Computed values

monoclinic lanthanum borate / PBE+D3 / volume: 12.9 Å³ per atom [experimental value: volume = 12.86 Å³/atom (diffraction)]
ordered Cd0.5Zn0.5O (space group R3m), +3% uniaxial strain along [0001] / GGA-PBEsol / volume: 13.9 Å³ per atom
ordered ScIn0.5Ga0.5O3 (space group P-3m1), +1.6% biaxial strain in the (0001) plane / GGA-PBEsol / volume: 12.4 Å³ per atom
AlBNSb (space group Cm) / rev-vdW-DF2 / volume: 15.8 Å³ per atom
Pt2Ga3 (space group P-3m1) / PET-OMAD-S (machine-learned potential) / volume: 16.3 Å³ per atom [experimental value: volume = 15.95 Å³/atom (diffraction)]
CdNiO2 (space group R-3m), -1.2% biaxial strain in the (0001) plane / PBE+U / volume: 11.4 Å³ per atom
TiRh (space group P4/mmm) / GGA-PBE / volume: 15.0 Å³ per atom [experimental value: volume = 14.95 Å³/atom (diffraction)]
LiNi6Al6 (space group P6/mmm) / GGA-PBE / volume: 13.1 Å³ per atom
wolframite-type MgWO4 (space group P2/c) / AM05 / volume: 11.1 Å³ per atom [experimental value: volume = 10.98 Å³/atom (diffraction)]
SrZrC2I2 (space group Cm), +0.8% biaxial strain in the (001) plane / PBE+D3(BJ) / volume: 24.5 Å³ per atom
PdPtS2 (space group P-3m1) / revPBE / volume: 17.2 Å³ per atom
ordered Cd0.5Hg0.5S (space group P3m1), -1.2% biaxial strain in the (10-10) plane / Stillinger-Weber (force field) / volume: 24.6 Å³ per atom
YAlN2 (space group P4/mmm) / MACE-MPA-0 (machine-learned potential) / volume: 12.3 Å³ per atom
Fe3Pt2Ni3 (space group Pmmm), -1% biaxial strain in the (010) plane / GGA-PBEsol / volume: 11.9 Å³ per atom
diamond (carbon) / PBE+D3(BJ) / volume: 5.6 Å³ per atom [experimental value: volume = 5.67 Å³/atom (313 K, diffraction)]
Al3As2Sb (space group I-4m2), -1% biaxial strain in the (001) plane / PET-OMAD-S (machine-learned potential) / volume: 24.6 Å³ per atom
Hf4AlGeC2 (space group P-6m2) / AM05 / volume: 15.8 Å³ per atom
pentlandite nonacobalt octasulfide, -3% uniaxial strain along [001] / r²SCAN / volume: 13.3 Å³ per atom [experimental value: unstrained Co9S8 (Fm-3m): volume = 14.39 Å³/atom (diffraction)]
CrBr2 (space group C2/m), at 1.5 GPa / LDA (remark: not the ground state; doubtful: it relaxed to a cell whose proportions differ from the given one's by over 8%) / volume: 22.5 Å³ per atom
NbMoO5 (space group Amm2), +1.2% biaxial strain in the (001) plane / PET-OMat-S (machine-learned potential) / volume: 14.3 Å³ per atom
GaB2As3 (space group P3m1) / r²SCAN / volume: 16.6 Å³ per atom
cobalt aluminide (CoAl) (space group C2/m), +1% biaxial strain in the (010) plane / PET-OMat-S (machine-learned potential) / volume: 12.3 Å³ per atom
ordered Hf0.4Zr0.6O2 (space group I4/mmm), +3.6% biaxial strain in the (001) plane / GGA-PBEsol / volume: 11.4 Å³ per atom
ScBa2BiO6 (space group P4/mmm) / SevenNet-0 (machine-learned potential) / volume: 15.5 Å³ per atom
TcN (space group P63/mmc) / GGA-PBEsol / volume: 9.4 Å³ per atom
Sr3BaHF7 (space group Amm2) / GGA-PBEsol / volume: 16.8 Å³ per atom
ordered Mg0.25Hg0.75O (space group Pm) / SevenNet-0+D3(BJ) (machine-learned potential) / volume: 16.3 Å³ per atom
Cd2LiGe (space group F-43m), at 4.5 GPa / r²SCAN / volume: 18.2 Å³ per atom
ordered Ge0.375Sn0.375Si0.25 (space group Cm), at 1.5 GPa / vdW-DF2 / volume: 30.9 Å³ per atom
iridium ditelluride (IrTe2) (space group Pa-3), +1.5% uniaxial strain along [111] / GGA-PBE / volume: 23.4 Å³ per atom [experimental value: unstrained IrTe2 (C2): volume = 23.77 Å³/atom (100 K, diffraction)]
rock-salt lanthanum phosphide (space group Fm-3m), +1.2% biaxial strain in the (001) plane / GGA-PBE / volume: 28.3 Å³ per atom [experimental value: unstrained LaP (Fm-3m): volume = 27.34 Å³/atom (diffraction)]
InCrO3 (space group R3c), +1% biaxial strain in the (11-20) plane / GGA-PBE / volume: 11.4 Å³ per atom